DFT results

compound, space group, case, functional, remark, result, observed
trizinc diarsenide (Zn3As2), P4_2/nmc, -, HSE06+D3, -, theoretical Eg 0.61 eV, Zn3As2 (α): band gap = 0.93 eV (298 K)
cubic gallium monophosphide, -, -, MS2, without LO-TO splitting, highest phonon wavenumber at q = 0 (without LO–TO splitting) 366 cm^-1, "highest zone-centre phonon = 367 cm⁻¹ (zinc blende, Raman spectroscopy)"
half-Heusler titanium cobalt antimonide, F-43m, -, LDA, -, theoretical Eg 1.13 eV, -
niobium iron antimonide half-Heusler, -, -, vdW-DF-cx, -, magnetization M 0.00 μB per atom, -
antimony sesquioxide (Sb2O3), Fd-3m, -, LAK, -, ΔHf -1.45 eV atom⁻¹, "formation enthalpy = -344.3 kcal/mol for Sb4O6 (senarmontite, 298 K)"
ZrO2, P42/nmc, -, RPBE, -, ΔHf -3.19 eV atom⁻¹, ZrO2 (phase not stated): formation enthalpy = -1100.8 kJ/mol (298 K)
FeO, Fm-3m, -, PBE+D3, in its own antiferromagnetic order, magnetization M 0.00 μB per atom, -
alpha-cobaltous iodide, P-3m1, on the r2SCAN+U+rVV10 structure, G₀W₀@r2SCAN, -, "theoretical smallest direct band-gap energy Eg,dir 2.21 eV", -
Sr2ZnSn2OS6, P-42_1m, on the r2SCAN structure, G₀W₀@HSE06, -, "theoretical smallest direct band-gap energy Eg,dir 4.01 eV", band gap = 3.52 eV
B1 barium monotelluride, -, -, SCAN, -, atomic volume 43.9 Å3/atom, volume = 42.62 Å³/atom (diffraction)
pyrochlore La2Hf2O7, Fd-3m, -, vdW-DF-cx, -, lattice parameter a 10.731 Å, a = 10.78 Å (pyrochlore)
zinc manganese oxide (ZnMn2O4), I4_1/amd, -, HSE06, -, atomic volume 10.8 Å3/atom, volume = 10.80 Å³/atom (diffraction)
NaSmP2S6, P2_1/c, -, revPBE, -, ΔHf -0.88 eV atom⁻¹, -
h-yttrium manganate, P6_3cm, -, vdW-DF3-opt2, -, lattice parameter a 6.090 Å; unit cell dimension c 11.468 Å, "a = 6.148, c = 11.44 Å (hexagonal)"
T′-Nd2CuO4, I4/mmm, -, r2SCAN0, 4f moments left out, spin moment per Cu atom 0.71 μ_B, "ordered moment = 0.46 μB (for Cu, neutron scattering)"
lanthanum tritelluride (LaTe3), Cmcm, -, r2SCANh, -, atomic volume 33.2 Å3/atom, -